## Li3MgB5 (space group #164)
r2SCAN results
total magnetic moment per atom: 0.00 μB/atom

## Zr4Ni4Pb3Bi (space group #215)
r2SCAN results
formation enthalpy: -0.48 eV/atom

## ThRuP (space group I41md)
r2SCAN results
D_calc: 10.17 g/cm³
formation energy with respect to competing phases: 29 meV atom⁻¹
cohesive energy of the solid: 6.35 eV/atom
DOS(EF): 0.64 per eV per atom

## MgZrIr2 (space group Fm-3m)
LDA results
mean atomic volume: 15.7 Å³ per atom

## Rb2Mo3O10 (space group #15)
r2SCAN results
mean atomic volume: 17.6 Å³ per atom

## ThSeS (space group #62), gap: HSE06, wavelength: 589, thickness: 500
r2SCAN with independent particles and HSE06's gap results
electronic contribution to the relative permittivity at the independent-particle level: 8.83

## tetragonal YC2 (space group #139), compare: mixture
PBEsol results
V0 (PBEsol): 13.46 Å³ per atom
E_f (PBEsol): -0.219 eV/atom
observed: volume = 13.95 Å³/atom (diffraction), formation enthalpy = -26 kcal/mol (298.15 K)

## TaNiSi (space group Pnma)
r2SCAN, quasi-harmonic to first order results
mean linear thermal expansion coefficient at 300 K from r2SCAN: 7.2 ppm/°C
mean αL (r²SCAN, 300–1000 K): 7.9 ppm/°C
r2SCAN Grüneisen parameter γ at 300 K: 1.80
αV BT (300 K, r²SCAN): 5.03 MPa/K